Computed values

Compound, Symmetry, Case, Method, Remark, Result, lab value
Ni2AgTe3, P-3m1, "neutral Ni_{i}, supercell size: 36 atoms", optB86b-vdW, -, density of electronic states g(E) within roughly 0.4 eV on either side of the Fermi level 0.425 states/eV per atom, -
Mo3Al8, C2/m, "Sb_{Mo} (11-fold site), 1 of 9 replaced", v2-sregTM, -, density of electronic states g(E) within roughly 0.4 eV on either side of the Fermi level 0.308 states/eV per atom, -
CuWO4, P2_1/c, -, DFT (PBEsol), not the ground state, density of electronic states g(E) within roughly 0.4 eV on either side of the Fermi level 0.279 states/eV per atom; degree of spin polarisation around EF -27.04 %; highest spin moment of any atom 0.543 μ_B, CuWO4 (P-1): ordered moment 0.67 μB (for Cu)
SrPt3Ga2, P6/mmm, "neutral V_{Ga}, supercell size: 36 atoms", hybrid DFT (HSE06), -, density of electronic states g(E) within roughly 0.4 eV on either side of the Fermi level 0.266 states/eV per atom, -
MgZr3N, Pm-3m, "P substituting for N, 1 in 8", DFT (LDA), -, density of electronic states g(E) within roughly 0.4 eV on either side of the Fermi level 0.616 states/eV per atom, -
La4PtZn3, P4/mmm, -, rev-vdW-DF2, -, density of electronic states g(E) within roughly 0.4 eV on either side of the Fermi level 0.877 states/eV per atom, -
MnAuZn2, I-4m2, "neutral Mn_{Zn} (site 2 of 2), supercell size: 32 atoms", DFT (r2SCAN), -, density of electronic states g(E) within roughly 0.4 eV on either side of the Fermi level 0.360 states/eV per atom; degree of spin polarisation around EF -28.01 %; net μ_spin per cell 36.08 μ_B; highest spin moment of any atom 4.115 μ_B, -
Rh3Te8, R-3, "Se_{Te} (4-fold site), 1 of 24 replaced", DFT (r2SCAN), -, density of electronic states g(E) within roughly 0.4 eV on either side of the Fermi level 0.322 states/eV per atom, -
Ba2Au3InGa4, P-4m2, "neutral Au vacancy (5-fold site), 30-atom cell", rev-vdW-DF2, -, density of electronic states g(E) within roughly 0.4 eV on either side of the Fermi level 0.511 states/eV per atom, -
BaIrCu, C2/m, "Sr_{Ba}, 1 of 12 replaced", DFT (r2SCAN), -, density of electronic states g(E) within roughly 0.4 eV on either side of the Fermi level 0.448 states/eV per atom, -
ScPd5In4, P4/mmm, "neutral O_{i}, supercell size: 40 atoms", WC, -, density of electronic states g(E) within roughly 0.4 eV on either side of the Fermi level 0.389 states/eV per atom, -
SrYPt2Ga2, C2/m, "neutral V_{Pt}, supercell size: 24 atoms", r2SCAN+SOC, -, density of electronic states g(E) within roughly 0.4 eV on either side of the Fermi level 0.570 states/eV per atom, -
Mg2ScCu, P4mm, "Zn_{Mg} (4-fold site), with 5% zinc", DFT (r2SCAN), -, density of electronic states g(E) within roughly 0.4 eV on either side of the Fermi level 0.539 states/eV per atom, -
Mo5Cr3N8, Pmm2, -, DFT (LDA), -, density of electronic states g(E) within roughly 0.4 eV on either side of the Fermi level 0.573 states/eV per atom, -
Y3NiPtAg3, P-62c, -, WC, -, density of electronic states g(E) within roughly 0.4 eV on either side of the Fermi level 0.617 states/eV per atom, -
WP4, C2/c, -, DFT (r2SCAN), -, density of electronic states g(E) within roughly 0.4 eV on either side of the Fermi level 0.118 states/eV per atom, -